First-principles data

nickelous oxide (space group Fm-3m, no. 225); DFT-LDA; length of lattice vector a 4.061 Å [expt.: a = 4.17 Å (powder XRD)]
CdI2-type cobaltous bromide; vdW-DF-cx; length of lattice vector a 3.654 Å; c-axis lattice parameter 5.996 Å [expt.: a = 3.7, c = 6.13 Å (CdI2 type (C6))]
KV2O4(IO3)3 (space group Ima2, no. 46); r²SCAN+D3; length of lattice vector a 13.772 Å; b 10.150 Å; c-axis lattice parameter 7.986 Å [expt.: a = 14.136, b = 10.201, c = 8.064 Å (293 K, diffraction, on the paper's own axes)]
C15 LuFe2 (space group Fd-3m, no. 227); DFT (PBE); length of lattice vector a 7.141 Å [expt.: a = 7.215 Å (MgCu2 type)]
bismuth tellurium chloride (space group P63mc, no. 186); r²SCANh; length of lattice vector a 4.281 Å; c-axis lattice parameter 13.080 Å [expt.: a = 4.241 Å]
Cu2MgSiS4 (space group Pmn21, no. 31); HSE06 hybrid DFT; length of lattice vector a 7.572 Å; b 6.470 Å; c-axis lattice parameter 6.198 Å [expt.: a = 7.563, b = 6.448, c = 6.179 Å (293 K, diffraction, on the paper's own axes)]
CsCl-type ScPd; RPBE; length of lattice vector a 3.348 Å [expt.: a = 3.283 Å (experimental lattice constant quoted from earlier work)]
gadolinium monosilicide (space group Pnma, no. 62); LAK; length of lattice vector a 8.089 Å; b 3.882 Å; c-axis lattice parameter 5.805 Å [expt.: a = 7.973, b = 3.858, c = 5.753 Å (diffraction, on the paper's own axes)]